Simulation summary

1. Ga4AlPSb4 in R3m: PBEsol volume 26.9 Å3/atom
2. tetragonal Sr3CdIn2 in P4/mmm, no. 123: HSE06 mean density of states in a window of roughly ±0.2 eV centred on EF 0.448 states/eV per atom
3. YMn2Ga2 in I4/mmm: r²SCAN (remark: not the ground state) magnetic moment 1.42 μB per atom
4. monoclinic CsK2H6N3 in Cm, no. 8: r²SCAN volume 15.5 Å3/atom
5. rhombohedral Na2HfSeO6 in R-3, no. 148, keeping the Na2HfTeO6 lattice: r²SCAN (remark: without LO-TO splitting) top zone-centre optical mode 784 cm-1
6. triclinic Nb3VO10 in P1, no. 1: HSE06 highest Gamma-point phonon wavenumber of the calculated cell 1058 cm-1, excess enthalpy over a mechanical mixture of Cc V2O5 and Cc Nb2O5 -13.11 meV per atom
7. WCu2Ni in Pmmm: PBEsol volume 12.2 Å3/atom
8. CaIrO3-type MgSiO3, uniaxial [010] strain of -1%: WC energy relative to the unstrained structure 0.985 meV per atom, uniaxial tensile stress (negative in compression) -3.809 GPa
9. Mo2GaC MAX phase: AM05 mean density of states in a window of roughly ±0.2 eV centred on EF 0.545 states/eV per atom
10. rhombohedral ZrNb3C3 in R3m, no. 160, pressurized to 1.5 GPa: PBEsol (remark: doubtful: the average over energy may be far from the value at the Fermi level itself, and can even change the other way) mean density of states in a window of roughly ±0.2 eV centred on EF 0.611 states/eV per atom
11. orthorhombic NiGe2 in Pnnm, no. 58: PBEsol mean density of states in a window of roughly ±0.2 eV centred on EF 0.370 states/eV per atom, shear modulus (VRH average) 61.91 GPa, Young's modulus (Voigt–Reuss–Hill average) 159.1 GPa, polarization-averaged intraband plasma energy 5.616 eV, bulk resistivity × MFP, directional mean 11.63 10⁻¹⁶ Ω m², Poisson's ratio νH in the Hill approximation 0.285
12. Pb5Sn2S5Se2 in R3m: MACE-MPA-0 (machine-learned potential) formation enthalpy -0.51 eV atom⁻¹
13. tetragonal La3YSc4Sb4 in I4mm, no. 107, [001], [100] shear strain component = +5.4%: PBEsol lowest zone-center optical phonon frequency (negative if imaginary) 69.86 cm-1
14. trigonal LuAl2Si2 in P-3m1, no. 164, (0001)-plane biaxial strain: +1.6%: PET-OMat-S (machine-learned potential) (remark: without LO-TO splitting) top zone-centre optical mode 354 cm-1
15. rutile SnO2 in P42/mnm, no. 136, (110)-plane biaxial strain: +1.2%: r²SCAN cell parameter a 4.778 Å, unit cell dimension c 3.239 Å, volumetric mass density 6.770 g/cm^3, average nearest-neighbor distance 2.069 Å, shortest Sn–X distance (X in the first shell) 2.055 Å, maximum first-shell Sn–neighbour separation r_max 2.089 Å [expt.: unstrained SnO2 (P42/mnm): a = 4.72, c = 3.18 Å (powder, room-temperature XRD); unstrained SnO2 (cassiterite, P42/mnm): density 6.8 g/cm³ (natural mineral, specific gravity)]
16. cubic Co7In in Fm-3m, no. 225: PET-OMat-S (machine-learned potential) bulk modulus K 168 GPa
17. NaCaScF6 in P3: PET-MAD-S 1.6 (machine-learned potential) lowest zone-center optical phonon frequency (negative if imaginary) 60.52 cm-1
18. double perovskite Sr2AlNbO6: r²SCAN volume 11.8 Å3/atom
19. trigonal CsIrS2 in P-3m1, no. 164: PBEsol εs 12.4
20. tetragonal CoNiAl2 in P4/mmm, no. 123: HSE06 volume 11.9 Å3/atom
21. tetragonal Na4Be4AsP3 in I4mm, no. 107, pressurized to 9 GPa: r²SCAN (remark: without LO-TO splitting) top zone-centre optical mode 640 cm-1
22. cubic C in Fd-3m, no. 227, [001], [110] shear strain component = +2.25%: HSE06 lowest zone-center optical phonon frequency (negative if imaginary) 1343 cm-1
23. wurtzite CdTe in P63mc, no. 186, pressurized to 4 GPa: HSE06 calculated band gap 1.85 eV [expt.: CdTe (wurtzite, P63mc): band gap 1.53 eV (nanostructure, micro-photoluminescence)]
24. tetragonal MgZr2Al in I4/mmm, no. 139: optB88-vdW calculated band gap 0.00 eV